Crystal	Space group	Case	expt.	Theory	Remark	Result
Ga5AlP3As3	P3m1, no. 156	-	-	DFT-r2SCAN	-	lowest optical phonon at the zone centre (negative if imaginary) 45.06 cm⁻¹; mean lattice thermal conductivity at 300 K 29.33 W/(m K); lattice thermal conductivity across the c axis at 300 K 35.50 W/(m K); mean lattice thermal conductivity at 300 K with a single isotope of each element 29.98 W/(m K)
BeZnTe2	I-42d, no. 122	-	-	PET-OMat-S+D3(BJ) (machine-learned potential)	-	shear modulus (Hill average) 30.79 GPa; Young's modulus (Hill average) 77.72 GPa; energy relative to the P-4m2 structure -14.91 meV/atom; Poisson's ratio (Hill average) 0.262; longitudinal speed of sound in a polycrystal 4.157 km/s; transverse speed of sound in a polycrystal 2.360 km/s
BaCuAgSnGe	C2	on the lattice of BaAuAgSnGe	-	PET-OMAD-S (machine-learned potential)	without LO-TO splitting	highest zone-center phonon frequency 173 cm⁻¹
In5AlAs6	R3	-	-	SevenNet-0 (machine-learned potential)	without LO-TO splitting	highest zone-center phonon frequency 281 cm⁻¹
ordered Sc0.5In0.5N	R-3m, no. 166	under 15 GPa pressure	-	DSH	-	calculated smallest direct gap 4.271 eV
BaZnGa2Mg	I-4m2, no. 119	-	-	DFT-r2SCAN	-	resistivity from phonons at 300 K (in the basal plane) 24.61 μΩ cm; resistivity from phonons at 300 K (along c) 17.00 μΩ cm; electron-phonon coupling constant λ 0.433; electrons' mean free path at 300 K 7.878 nm
TaW2B6	R-3m	-	-	PET-OMAD-S (machine-learned potential)	-	volume 8.8 Å³ per atom
LaNbO4	I41/a, no. 88	+1.6% (001) biaxial strain	unstrained LaNbO4 (monoclinic fergusonite, C2/c): band gap = 4.35 eV (powder, UV-vis diffuse reflectance)	DFT-PBEsol	-	calculated smallest direct gap 4.170 eV
AgGaZn5	P4/mmm, no. 123	-	-	MACE-MPA-0 (machine-learned potential)	-	bulk modulus 59 GPa
Ge5SSe3Te	R3m	-	-	DFT-PBEsol	-	lowest optical phonon at the zone centre (negative if imaginary) 44.51 cm⁻¹
ordered AsSeBr0.75Cl0.25	Cm, no. 8	at the lattice parameters of Sb4Se4Br3Cl	-	r2SCAN+D3(BJ)	-	lowest optical phonon at the zone centre (negative if imaginary) -75.18 cm⁻¹
AgHg2Cu3	P-3m1, no. 164	-	-	DFT-PBEsol	-	volume 15.1 Å³ per atom
BaMg2AgZn	I4mm, no. 107	-	-	SevenNet-l3i5 (machine-learned potential)	-	lowest optical phonon at the zone centre (negative if imaginary) 68.90 cm⁻¹
TaWMoSi6	Fmm2, no. 42	-	-	DFT-PBEsol	-	bulk modulus 213 GPa
ordered Ga0.25Al0.75As0.5P0.5	P3m1, no. 156	-	-	MS-B86bl	-	calculated smallest direct gap 1.645 eV
ordered Sc0.5In0.25Al0.25N	Cmmm, no. 65	-	-	DFT (LDA)	-	calculated smallest direct gap 0.789 eV
W2NiAl3	R-3m, no. 166	-3% [0001] uniaxial strain	-	OFR2	-	density of states within about 0.2 eV of the Fermi level 0.390 states/eV per atom; energy relative to the unstrained cell 17.68 meV/atom; uniaxial stress, positive in tension -13.68 GPa
ScCuCoGa	F-43m, no. 216	at the lattice parameters of ScIrCoGa	-	SevenNet-0 (machine-learned potential)	-	lowest optical phonon at the zone centre (negative if imaginary) 79.45 cm⁻¹
MgZrN2	R-3m	-	-	B1WC	-	volume 11.2 Å³ per atom
NiAuIn	F-43m, no. 216	-	-	PET-OMat-S (machine-learned potential)	-	longitudinal speed of sound in a polycrystal 3.398 km/s; transverse speed of sound in a polycrystal 1.349 km/s; elastic Debye temperature 171.5 K
ordered Mg0.25Cd0.75S0.75Se0.25	P3m1, no. 156	under 3 GPa pressure	-	DFT-PBEsol	without LO-TO splitting	highest zone-center phonon frequency 345 cm⁻¹
ordered FrTlI1.5Br0.5	Pm, no. 6	-	-	DFT-HSE06	without LO-TO splitting	highest zone-center phonon frequency 69 cm⁻¹
WMoNiAl	F-43m	-	-	DFT (LDA)	-	volume 13.8 Å³ per atom
CuAl2-type AgIn2	-	-	-	DFT-PBEsol	-	lowest optical phonon at the zone centre (negative if imaginary) 51.74 cm⁻¹
Ca2Pt2Ga	C2/m	-	-	HISS	-	volume 21.3 Å³ per atom
YScIn2N4	Cmmm, no. 65	-	-	DFT-HSE06	without LO-TO splitting	highest zone-center phonon frequency 614 cm⁻¹
As2S2Se	R3m, no. 160	-	-	M08-SO	-	calculated smallest direct gap 3.141 eV
VW	Amm2, no. 38	-	-	DFT (LDA)	doubtful	density of states within about 0.2 eV of the Fermi level 0.930 states/eV per atom
Ga2Al2PSb3	Fmm2	-	-	DFT-r2SCAN	-	formation energy -0.31 eV per atom
KTlGe2Br6	R3	-	-	DFT-HSE06	-	formation energy -0.98 eV per atom
Rb2HfBr6	I4/m, no. 87	-	-	DFT-r2SCAN	-	lowest optical phonon at the zone centre (negative if imaginary) 14.90 cm⁻¹; mean electronic relative permittivity 3.146; long-wavelength refractive index (mean over directions) 1.774; birefringence (extraordinary less ordinary index) -0.002
MgAl2O4	R3m, no. 160	-	-	DFT-HSE06	-	calculated smallest direct gap 6.486 eV